Simulation summary

MS-B86bl predicts that AlCuSc2O5 (space group P3m1) (remark: doubtful: the gap is so narrow that the bands may be inverted) has a directionally averaged hole effective mass (harmonic mean) of 3.193 m_0.

PET-OMat-S+D3(BJ) (machine-learned potential) gives BaBF5 (space group Pmn21) (+0.5% biaxial strain in the (001) plane) a cell volume per atom of 14 Å3/atom.

DFT (PBEsol) gives Bi2Sn8AsP3 (space group Pm) a cell volume per atom of 25 Å3/atom.

GW (G₀W₀@r2SCAN) predicts that AuZnI3 (space group C2/m) (on the lattice of InZnI3) (remark: doubtful: a control may not isolate what it is meant to, or may not be quite as described) has an optical absorption threshold at 10 per micron of 4.179 eV, an optical reflectivity at a wavelength of 589 nm of 12.56 %, a n(589 nm) of 2.098, an extinction coefficient at 589 nm of 0.000, a n(193 nm) of 2.592 and an extinction coefficient at 193 nm of 1.165.

r2SCAN-L gives AgC2N3 (space group Pnma) a computed band gap of 3.6 eV.

rev-vdW-DF2 gives Bi2S2Se (space group R-3m) a min. optical phonon freq. at Γ (imag. as negative) of 43.88 1/cm.

r2SCAN meta-GGA predicts that Al6MnGe2 (space group P-62m) has an E_f of 0.0 eV per atom.

HSE06 hybrid DFT predicts that SnHgBa (space group P63/mmc) has a computed band gap of 0.0 eV.

MACE-MPA-0 (machine-learned potential) gives Zr4AsSe5 (space group C2/m) (-2.4% biaxial strain in the (001) plane) a strain energy of 11.62 meV/atom and an average in-plane stress (tensile positive) of -3.339 GPa.

r2SCANh predicts that PbPdF6 (space group R-3m) has a computed band gap of 2.8 eV.

ωB97X gives Ag2CsP (space group I41/amd) a computed minimum direct energy gap of 5.453 eV.

HSE06 hybrid DFT predicts that Ti3Ag2 (space group I4/mmm) has an E_f of 0.0 eV per atom.

PET-OMat-S (machine-learned potential) predicts that NiRu2PtGe4 (space group Pm) (remark: without LO-TO splitting) has a highest-frequency Γ mode without LO–TO splitting of 269 1/cm.

r2SCAN meta-GGA predicts that C40 NbSi2 has an E_f of -0.5 eV per atom. Experimentally, it has a formation enthalpy of -138 kJ/mol (298 K).

DFT (PBEsol) predicts that Al3AgHg4 (space group P4/mmm) has an electronic DOS in a window of about ±0.2 eV centered on the Fermi energy of 0.361 states/eV per atom.

r2SCAN meta-GGA gives Al5Ni4Pt (space group P4/m) (-2% biaxial strain in the (001) plane) a unit-cell edge length a of 6.372 Å, a lattice constant c of 3.000 Å, a mass per unit volume of 7.699 g/cm^3, an average nearest-neighbor distance of 2.485 Å, a shortest Al–X distance (X in the first shell) of 2.469 Å and a distance from Al to its farthest first-shell neighbor of 3.000 Å.

rev-vdW-DF2 gives SO3 (space group P21/c) a cell volume per atom of 13 Å3/atom. In experiments on it, the volume is 13.78 Å³/atom (diffraction).

HSE06 hybrid DFT predicts that Al6Zn6ScY2 (space group Fmmm) (+1.2% uniaxial strain along [001]) has a cell volume per atom of 18 Å3/atom.

r2SCAN+SOC predicts that Sn6InCu (space group R-3) (-3.6% uniaxial strain along [1-100]) (remark: doubtful) has an electronic DOS in a window of about ±0.2 eV centered on the Fermi energy of 0.374 states/eV per atom.

DFT (PBEsol) gives Cu4Ti3 (space group I4/mmm) (+2.4% biaxial strain in the (001) plane) a magnetic moment per atom of 0.0 μB per atom.

TM predicts that ordered In0.75Ga0.25Sb (space group I-42m) (remark: doubtful: it includes the strain energy of another functional's geometry) has a ΔE vs. P-4m2 order of -5.062 meV/atom.

PBEsol+D3 gives BiInAu2 (space group P4/mmm) an electronic DOS in a window of about ±0.2 eV centered on the Fermi energy of 0.437 states/eV per atom and a mean magnitude of the group velocity on the Fermi surface of 9.893 10⁵ m/s.

rev-vdW-DF2 predicts that Al3PSeS2 (space group Cm) has a computed minimum direct energy gap of 1.620 eV.

r2SCAN meta-GGA gives MnCo2Fe9 (space group P4/mmm) a mass per unit volume of 7.928 g/cm^3, an average nearest-neighbor distance of 2.461 Å, a unit-cell edge length a of 4.038 Å, a lattice constant c of 8.675 Å and an average distance from the Mn site to its 8 nearest neighbors of 2.539 Å.